Calculated properties

formula  symmetry  system  measured  method  remark  result
barium aluminum titanium oxide (BaAl2TiO6)  P4/mmm  -  -  MACE-MPA-0 (machine-learned potential)  -  Voigt–Reuss–Hill shear modulus 81.11 GPa; VRH Young's modulus 210.1 GPa; elastic stiffness constant C11 279.5 GPa; elastic stiffness constant C12 154.0 GPa; elastic stiffness constant C13 96.05 GPa; elastic stiffness constant C33 292.3 GPa
LuLaGeI2  -  2D form, +2.4% in-plane biaxial strain  -  HSE06@PBE  doubtful  E_vac − E_CBM 3.94 eV
Ni2AuSbO4  P2/m  -  -  MACE-MPA-0 (machine-learned potential)  -  Voigt–Reuss–Hill shear modulus 36.88 GPa; VRH Young's modulus 99.56 GPa
niobium tungsten titanium oxide (Nb2WTiO8)  Pm  -  -  MACE-MPA-0 (machine-learned potential)  without LO-TO splitting  top zone-centre optical mode 550 cm^-1
NaCl-type LuS  -  biaxially strained by -2% in the (110) plane  -  PET-OMat-S (machine-learned potential)  -  strain-induced change in total energy 7.346 meV/atom; mean in-plane normal stress in the tension-positive convention -3.276 GPa
cesium molybdenum zinc fluoride (Cs2MoZnF6)  Fm-3m  -  -  GGA-PBE  -  mean atomic volume 24.0 Å^3/atom
Nb3Hf3C2N4  C2/m  ordered, space group C2/m, 50% unlike pairs  -  r²SCAN  -  lattice constant a 16.51 Å; b lattice parameter 3.176 Å; unit cell dimension c 5.509 Å; crystal density 10.90 g/cm³; ⟨d_NN⟩ 2.221 Å; interaxial angle β in the conventional cell 109.5 °
indium gallium selenide (InGa3Se4)  Cm  biaxially strained by +1.6% in the (100) plane  -  rev-vdW-DF2  -  strain-induced change in total energy 3.546 meV/atom; mean in-plane normal stress in the tension-positive convention 1.392 GPa
Mo3WS4Se4  P3m1  -  -  PBE0@PBE  -  calculated minimum direct band gap 2.106 eV
Fe6CoNi  Amm2  +1% biaxial strain in the (001) plane, other dimensions held  -  GGA-PBEsol  -  ⟨d_NN⟩ 2.417 Å; shortest Ni nearest-neighbour distance 2.424 Å; maximum distance from Ni to its first-shell neighbors 2.473 Å
calcium zinc chloride (CaZnCl4)  -  2D form, +3% in-plane biaxial strain  -  GGA-PBE  -  strain-induced change in total energy 7.940 meV/atom; average in-plane stress σ_2D (+ tensile, − compressive) 1.066 N/m
InScNP  P3m1  -  -  GW (G0W0 from PBE)  -  calculated band-gap energy 1.69 eV
MgGe2TiO5  P3m1  cell parameters taken from MgGe2HfO5  -  r2SCAN+rVV10  -  ⟨d_NN⟩ 1.995 Å; average of the 6 shortest interatomic distances from the Ti site 2.035 Å
SiGe  Pm  ε_[010] = -0.8%, uniaxial  -  GGA-PBE  -  mean atomic volume 21.9 Å^3/atom
tantalum niobium nitride (TaNbN2)  Pmm2  ordered, space group Pmm2, 33% unlike pairs  -  r²SCAN  doubtful: it includes the strain energy of another functional's geometry  ΔE relative to the Pmm2 ordered structure (17% unlike pairs) -1.195 meV/atom
lithium bismuth oxide (LiBiO3)  R3c  -  -  LDA  -  mean atomic volume 11.4 Å^3/atom
intermetallic CoFe  C2/m  ε_[010] = +1.5%, uniaxial  unstrained CoFe (Pm-3m): volume = 11.66 Å³/atom (diffraction)  EAM (force field)  -  mean atomic volume 11.4 Å^3/atom
lanthanum lutetium yttrium oxide (LaLuY2O6)  Pm  uniaxial ε_[010] = -3%, ε_⊥ = 0  -  LAK  -  CBM effective mass 1.19 m_e
hexagonal TiBaO3  -  ε_[1-100] = +1%, uniaxial  unstrained TiBaO3 (P4mm): highest zone-centre phonon = 519 cm⁻¹ (polycrystal, Raman)  GGA-PBE  without LO-TO splitting  top zone-centre optical mode 735 cm^-1
rock-salt PbTe  Fm-3m  -  shear modulus = 21.1 GPa (rock salt, ultrasonic sound velocity), Young's modulus = 56.9 GPa, C11 = 107.95 GPa (altaite, 298 K), C12 = 7.64 GPa (altaite, 298 K), C44 = 14.89 GPa (10 K, measured by Houston et al.)  GGA-PBE  -  Voigt–Reuss–Hill shear modulus 23.98 GPa; VRH Young's modulus 59.56 GPa; elastic stiffness constant C11 104.2 GPa; elastic stiffness constant C12 5.55 GPa; elastic stiffness constant C44 14.11 GPa
Al3In2P2As3  R3m  biaxially strained by -1% in the (11-20) plane  -  GGA-PBEsol  -  unit cell dimension c 49.37 Å; crystal density 4.211 g/cm³; ⟨d_NN⟩ 2.425 Å; shortest Al nearest-neighbour distance 2.344 Å; maximum distance from Al to its first-shell neighbors 2.475 Å; strain along the (11-20) plane normal 0.711 %
TiSiO4  C2  -  -  PBE0  -  calculated minimum direct band gap 6.180 eV
Mg8S7Se  P3m1  -  -  SevenNet-l3i5 (machine-learned potential)  -  ΔE_f -1.40 eV atom⁻¹
tin oxide (SnO2)  P6_422  -  SnO2 (P42/mnm): volume = 11.92 Å³/atom (diffraction)  r²SCAN  -  mean atomic volume 22.7 Å^3/atom